Calculated properties

Calculations on Ni5AsTe2 [I4/mmm] with HISS yield a DOS within ~0.2 eV of EF of 0.382 states/eV per atom. With PBEsol+SOC, we obtain for hexagonal Nb₃Co₂In₃ [#189] a DOS within ~0.2 eV of EF of 0.528 states/eV per atom, a largest on-site spin moment of 0.831 μ_B and a maximum on-site orbital magnetic moment (absolute value) of 0.045 μ_B. With LDA, we obtain for tetragonal copper(II) oxide [#131] (-2.4% uniaxial strain along [100]) a DOS within ~0.2 eV of EF of 0.562 states/eV per atom, an average electron speed at the Fermi level of 2.957 10⁵ m/s, an energy difference ΔE with respect to the unstrained lattice of 3.240 meV atom⁻¹ and a uniaxial stress (tension positive) of -4.183 GPa. With LDA (VWN), we obtain for tetragonal Zn₄AuCu [#123] (on the lattice of Pd4AuCu) a DOS within ~0.2 eV of EF of 0.232 states/eV per atom. Calculations on orthorhombic diyttrium carbide [#63] with PBEsol yield a DOS within ~0.2 eV of EF of 0.931 states/eV per atom and a ΔE (vs. R-3m phase) of 88.07 meV atom⁻¹. Calculations on Co2FeAl [Fm-3m] (+0.75% uniaxial strain along [111]) with r2SCAN yield a DOS within ~0.2 eV of EF of 0.293 states/eV per atom, an average electron speed at the Fermi level of 5.835 10⁵ m/s, a spin polarization near the Fermi level of 28.18 %, a largest on-site spin moment of 2.949 μ_B, an energy difference ΔE with respect to the unstrained lattice of 0.731 meV atom⁻¹ and a uniaxial stress (tension positive) of 2.725 GPa. Experiment gives CoFe0.5Al0.5 (Pm-3m) an ordered moment of 2.68 μB (film, 10 nm, for Fe, 300 K, XMCD sum rules). Calculations on tetragonal SrTi₂Ir₃ [#123] with HISS yield a DOS within ~0.2 eV of EF of 0.467 states/eV per atom. Calculations on L10 AuCu [#123] (-2.4% uniaxial strain along [001]) with r2SCAN yield a DOS within ~0.2 eV of EF of 0.288 states/eV per atom. With HSE06, we obtain for orthorhombic silicon carbide [#38] a DOS within ~0.2 eV of EF of 0.134 states/eV per atom. Calculations on trigonal EuInAlGe₂ [#156] with rVV10+U+SOC (remark: doubtful) yield a DOS within ~0.2 eV of EF of 0.171 states/eV per atom. With HSE06, we obtain for tetragonal Zr₂Ir [#140] a DOS within ~0.2 eV of EF of 0.699 states/eV per atom. With PBEsol, we obtain for V3Mo2 [R-3m] a DOS within ~0.2 eV of EF of 0.859 states/eV per atom, a GH of 76.07 GPa, a polycrystalline Young's modulus (Hill) of 205.6 GPa, a stiffness matrix element C11 of 330.3 GPa, a stiffness matrix element C12 of 175.9 GPa and a stiffness matrix element C13 of 193.4 GPa.